Calculations on Li2TiS3 [Fddd] with r2SCAN meta-GGA yield a formation enthalpy of -1.55 eV per atom.

With r²SCAN+U, we obtain for NiCsO2 [Pbca, orthorhombic] a calculated E_gap of 1.71 eV.

Calculations on HoNaF4 [I41/a, tetragonal] with r²SCAN0 yield a crystal density of 5.78 g/cc and an energy above the convex hull of competing phases of 22 meV per atom.

With the bands' velocities (r²SCAN, with PBEsol's spin-orbit correction), we obtain for AlHf3B8 [P6/mmm, hexagonal] (spin-orbit: if heavy) a plasma energy ħω_p calculated with r2SCAN, including any SOC shift of 3.95 eV.

Calculations on Zr4Na3Se7 [R3, rhombohedral] with r2SCAN meta-GGA yield an ω_p,mid/ω_p,max (principal values) of 0.75, a solar absorption efficiency of a flat surface of 62 %, a visible light transmission (VLT) at 200 nm film thickness of 4 %, a localized surface plasmon resonance quality factor −ε_1/ε_2 at 555 nm of 0.00, a spectral reflectance at 555 nm of 13 % and a ΔR between polarizations at 555 nm of 7 points.

Calculations on Cd3Mg5Cu2Cl18 [P321, trigonal] (temperature: 300) with PET-OMAD, anharmonic (SCPH), on a structure that the potential relaxed and DFT didn't yield a static ω_min in the supercell (SCPH, ML potential, T = 300 K) of -264 1/cm, a SCPH static frequency of the lowest cell-doubling phonon at 300 K with an MLIP of -257 1/cm, an anharmonicity measure σ including zero-point motion at 300 K from SCPH with a machine-learned potential of 0.49 and a lattice anharmonicity σ at 300 K (SCPH with a machine-learned force field, zero-point effects omitted) of 0.49.

Calculations on the (130) surface of CaTm5MgS8 [Cmc21] with r2SCAN meta-GGA yield an E_vac − E_F of 2.44 eV.

With HSE06+D3, we obtain for BONH2 [P212121] a formation enthalpy of -1.18 eV per atom.

Experiment gives ZnCu (Pm-3m) a volume of 12.77 Å³/atom (diffraction). Calculations on ZnCu [P-6m2, hexagonal] with r²SCAN+rVV10 yield an average volume per atom of 12.3 Å³/atom.

With r²SCAN with the gap of HSE06, with independent particles, we obtain for Ga2Ge2S7 [Cmc21] an imaginary part of the film's refractive index at 193 nm of 1.72 and a n (film, λ = 193 nm) of 2.77.

Calculations on the (10-14) surface plane of WSc2C2N [P63/mmc, hexagonal] with r2SCAN meta-GGA yield a γ_surf of 2.02 J/m^2.

With DFT (PBEsol), we obtain for the (01-18) surface plane of Y4SiSe3 [R-3m, rhombohedral] an E_vac − E_F of 3.20 eV.

Calculations on TiO2-II with HSE06 hybrid DFT yield a net spin moment of 0.00 μB per atom.

Calculations on Al2SiO5 [Pnma, orthorhombic] (temperature: 600) with Boltzmann equation in PET-MAD, on a structure that the potential relaxed and DFT didn't yield an isotropic average of the lattice thermal conductivity κ_l at 600 K from MLP-based BTE calculations of 8.10 W/m-K, a lattice thermal conductivity along the most conductive direction at 600 K from the Boltzmann transport equation with a machine-learned potential of 11.38 W/m-K, a phonon thermal conductivity κ_ph in the direction where it is lowest, from the Boltzmann equation with an ML potential at 600 K of 6.42 W/m-K, a highest-to-lowest directional ratio of lattice thermal conductivity κ_l at 600 K obtained by solving the BTE with a machine learning potential (MLP) of 1.77, a mean phonon thermal conductivity κ_ph at 600 K for isotopically pure material (Boltzmann transport, machine-learned force field) of 8.11 W/m-K and an average phonon linewidth as a percentage of frequency at 600 K from a BTE calculation with a machine learning potential (MLP) of 2.30 %.

With HSE06 hybrid DFT, we obtain for Al4MnP4Se [R3m, rhombohedral] an average volume per atom of 21.4 Å³/atom.

With DD-RSH-CAM, we obtain for Al6Mg5O14 [P-1, triclinic] a calculated difference between the lowest direct and fundamental band gaps (E_dir − E_g) in DD-RSH-CAM of 0.02 eV.

With r2SCAN meta-GGA, we obtain for Pd2TbAs2 [I4/mmm, tetragonal] a crystal density of 9.40 g/cc, an energy above the convex hull of competing phases of 91 meV per atom and a N(E_F) of 0.25 per eV per atom.

Calculations on Sr2ZrTiB4O12 [P-1, triclinic] (gap: HSE06, wavelength: 589, thickness: 500) with r2SCAN meta-GGA yield a calculated E_P at the smallest direct gap of 0.00 eV.

With r²SCAN+U, we obtain for Ir2CrO6 [P42/mnm, tetragonal] a formation enthalpy of -1.42 eV per atom.

Calculations on Ba2AgScO4 [P4/mmm] with PBEsol, with HSE06's band energies yield an acoustic-phonon resistivity share ρ_ac/ρ for electrons (nearest 5%) of 5 %, an electron transport lifetime τ_tr of 8 fs, an electron mobility along the highest-mobility axis (full matrix elements) of 12 cm²/(V s), a magnitude of the Seebeck coefficient at an electron concentration of 10¹⁸ cm⁻³ in that model of 560 uV/K, an electron density-of-states effective mass (HSE06) of 2.42 m_e and an ab-plane electron mobility μ_e for tetragonal, trigonal or hexagonal symmetry of 12 cm²/(V s).

With r2SCAN meta-GGA, we obtain for the (102) surface plane of La2Si2P5H [P21, monoclinic] an IP of 4.35 eV.

Calculations on the (103) surface plane of AlPt5Ti5Ge2Si2 [I-4m2, tetragonal] with r2SCAN meta-GGA yield a γ_surf of 1.93 J/m^2.

With r2SCAN meta-GGA, we obtain for MoV3NbZr [R3m, rhombohedral] (remark: the magnetic order is undecided) a largest atomic magnetic moment of 0.30 μ_B, a saturation magnetic polarisation J_s of 0.02 T, an absolute value of the spin polarization at E_F of 5 % and an energy gain of the FM state over the most stable alternative spin configuration of 0.0 meV per magnetic atom.

Calculations on Ti2CoBiSr2O9 [P3c1, trigonal] with HSE06 hybrid DFT yield a calculated direct gap E_g^dir of 4.00 eV and a calculated band gap in the presence of spin-orbit coupling of 3.82 eV.

Calculations on the (11-23) surface of Re3C [R-3c] with r2SCAN meta-GGA yield an E_vac − E_F of 4.90 eV.

Calculations on the (112) surface of La4Bi2O3 [P42/nnm] with r²SCAN+rVV10 yield an E_vac − E_F of 3.29 eV.

Calculations on the (210) surface of rock-salt VH [Fm-3m] with r2SCAN meta-GGA yield a γ_surf of 1.66 J/m^2.

With r²SCAN+U, we obtain for V3Cr2AlO12 [C2/m, monoclinic] a crystal density of 3.96 g/cc and an energy above the convex hull of competing phases of 26 meV per atom.

Calculations on BeBaK2I6 [Cmc21, orthorhombic] with HSE06 hybrid DFT yield a calculated E_gap of 4.64 eV.

With r2SCAN meta-GGA, we obtain for NbLiO3 [Pca21, orthorhombic] a net spin moment of 0.00 μB per atom.

Calculations on PbSrTl2Si2Te6 [P-31c, trigonal] (temperature: 600, bands: hse06, carriers: electrons, doping: 19) with phonons at Γ and the response to a field (r²SCAN+rVV10) yield a static dielectric constant ε_s (AMSET input) of 17.7 and an effective energy of the polar optical phonons of 12 meV.

Calculations on β1-ZnNi with r²SCAN-L yield a formation enthalpy of -0.24 eV per atom.